Calculated properties

Q: What does DFT-r2SCAN give for a neutral carbon interstitial defect in CoTe2 (Pnnm) (tellurium-rich, 24 atoms/cell)?
A: The formation enthalpy is 4.1 eV.

Q: What does PBE+D3(BJ) give for a 2D sheet of HfSSe (P3m1) (5L)?
A: The ionization energy is 5.7 eV.

Q: What does DFT-PBE give for O3Y2 (R-3c)?
A: The mean atomic volume is 15 Å3/atom.
When O3Y2 (Ia-3) is measured, the volume is 14.91 Å³/atom (diffraction).

Q: What does SevenNet-l3i5 (machine-learned potential) give for a neutral vacant oxygen site (next to 1 Ti and 2 Zr) in HfO8TiZr2 (Cmmm) (24-atom cell, μi = μi(pure element))?
A: The formation enthalpy is 5.8 eV.

Q: What does DFT (LDA) give for the (110) surface of AgCd (Pm-3m) (7.0 Å film) (remark: doubtful: it includes the strain energy of another functional's geometry)?
A: The surface formation energy is 1.1 J/m2.

Q: What does optB88-vdW give for a neutral vacant zirconium site (next to 6 N) in CN4Zr5 (C2/m) (supercell of 30 atoms)?
A: The DOS near EF (about ±0.4 eV) is 0.246 states/eV per atom.

Task: estimate the MACE-MPA-0 (machine-learned potential) result for a (010)-oriented surface of ordered Zr0.5Ti0.5Si2 (Amm2) (film 7.2 angstroms in thickness).
Answer: surface formation energy 2.0 J/m2

Q: What does DFT (LDA) give for the (11-20) surface of CrP (P63/mmc) (6.0 Å film) (remark: doubtful)?
A: The surface formation energy is 2.3 J/m2.

Task: estimate the AM05 result for platinum substituting for ruthenium in cubic Laves phase LaRu2 (1 out of 16).
Answer: DOS near EF (about ±0.4 eV) 1.362 states/eV per atom

Task: estimate the rev-vdW-DF2 result for a neutral vacant hydrogen site in H4Li2Pd (I4/mmm) (supercell of 28 atoms).
Answer: computed widest DOS gap near the Fermi level EF 1.020 eV and computed E_gap (HOMO-LUMO) 0.000 eV

Q: What does rev-vdW-DF2 give for a 2D sheet of orthorhombic GeSe (3L)?
A: The computed energy band gap is 0.9 eV.
Measurements on GeSe (Pnma) find a band gap of 1.26 eV (nanostructure, 4 layers, diffuse reflectance).

Q: What does DFT-r2SCAN give for a (100)-oriented surface of Ru2Si (Pnma) (film 5.2 angstroms in thickness)?
A: The work function φ is 4.3 eV.

Task: estimate the DFT-PBEsol result for Cs2I6Sn double perovskite (remark: doubtful).
Answer: Hill shear modulus 3.57 GPa, Hill-averaged Young's modulus 9.71 GPa, second-order elastic constant C11 12.81 GPa, second-order elastic constant C12 10.88 GPa, second-order elastic constant C44 7.87 GPa and Poisson's ratio from the Hill-averaged bulk and shear moduli 0.360

Task: estimate the DFT-PBEsol result for Sb substituting for Se (site 2 of 3) in SnPt2Se6 (P-3m1) (16.7% Sb).
Answer: DOS near EF (about ±0.4 eV) 0.292 states/eV per atom

Q: What does DFT (LDA) give for a neutral tin antisite on the germanium site (site 2 of 5) in Ge5Sn (P3m1) (supercell of 24 atoms)?
A: The DOS near EF (about ±0.4 eV) is 0.069 states/eV per atom.

Task: estimate the LAK result for Al4AsPSb2 (Pm).
Answer: computed widest DOS gap near the Fermi level EF 1.238 eV and computed E_gap (HOMO-LUMO) 1.238 eV

Q: What does HSE03 give for BaFe2S4 (P63)?
A: The computed widest DOS gap near the Fermi level EF is 2.181 eV, the computed E_gap (HOMO-LUMO) is 2.181 eV and the largest atomic spin magnetic moment is 3.505 Bohr magnetons.

Q: What does HSE06@PBE give for chlorine substituting for oxygen in N2OSi2 (Cmc21) (1 out of 6)?
A: The computed widest DOS gap near the Fermi level EF is 4.504 eV, the computed E_gap (HOMO-LUMO) is 1.129 eV, the total magnetic moment per cell is 1 Bohr magnetons and the largest atomic spin magnetic moment is 0.167 Bohr magnetons.

Task: estimate the PET-OMat-S+D3(BJ) (machine-learned potential) result for a 2D sheet of SSe5Sn3 (P31m) (layer count 1).
Answer: formation enthalpy -0.3 eV per atom

Task: estimate the DFT (LDA) result for a (100) film of PtGe2 (about 12 Å thick).
Answer: DOS near EF (about ±0.2 eV) 0.509 states/eV per atom

Task: estimate the DFT (LDA) result for the (11-20) surface of Zr2InC MAX phase (P63/mmc) (6.7 Å film).
Answer: DOS near EF (about ±0.2 eV) 0.790 states/eV per atom

Task: estimate the DFT-r2SCAN result for Pt2Ga3 (P-3m1).
Answer: DOS near EF (about ±0.2 eV) 0.227 states/eV per atom

Task: estimate the DFT-PBEsol result for sulfur substituting for selenium in As3SeZr2 (P4mm) (1 out of 4).
Answer: DOS near EF (about ±0.4 eV) 0.247 states/eV per atom

Task: estimate the DFT-r2SCAN result for sulfur substituting for selenium in Hg3SeTe2 (I-4m2) (1 out of 5).
Answer: unit-cell edge length a 4.551 Å, cell length c 19.30 Å, average nearest-neighbor distance at the 4-coordinate dopant site 2.619 Å and relative change in mean atomic volume -0.792 %